First-principles data

[DFT (r2SCAN)] HfNbN2 (P-3m1), (11-20) surface, slab thickness = 6.0 Å: work function Φ = 4.1 eV
[B3LYP] TiO2-II, Cl substituting for O (Cl_O), 1/16 substitution: calculated largest spacing between adjacent energy levels near the Fermi level = 2.872 eV, calculated energy of the lowest unoccupied state relative to the highest occupied state = 1.333 eV, total magnetic moment per cell = 1 Bohr magnetons, highest spin moment of any atom = 0.388 Bohr magnetons [measured: TiO2 (Pbcn): optical gap 3.18 eV (nanostructure, roughly, taken as an indirect gap, at an unstated temperature, by EELS and diffuse reflectance, on a nanocrystalline powder)]
[vdW-DF-C09] Li4AgCuSb2 (R3m), (11-20) surface, slab thickness = 11.5 Å: ionization energy = 3.5 eV
[DFT-LDA] K2MnF4 (I4/mmm), (001) surface, 19.7 Å film (remark: doubtful: it includes the strain energy of another functional's geometry): surface energy per unit area = 0.3 J/m^2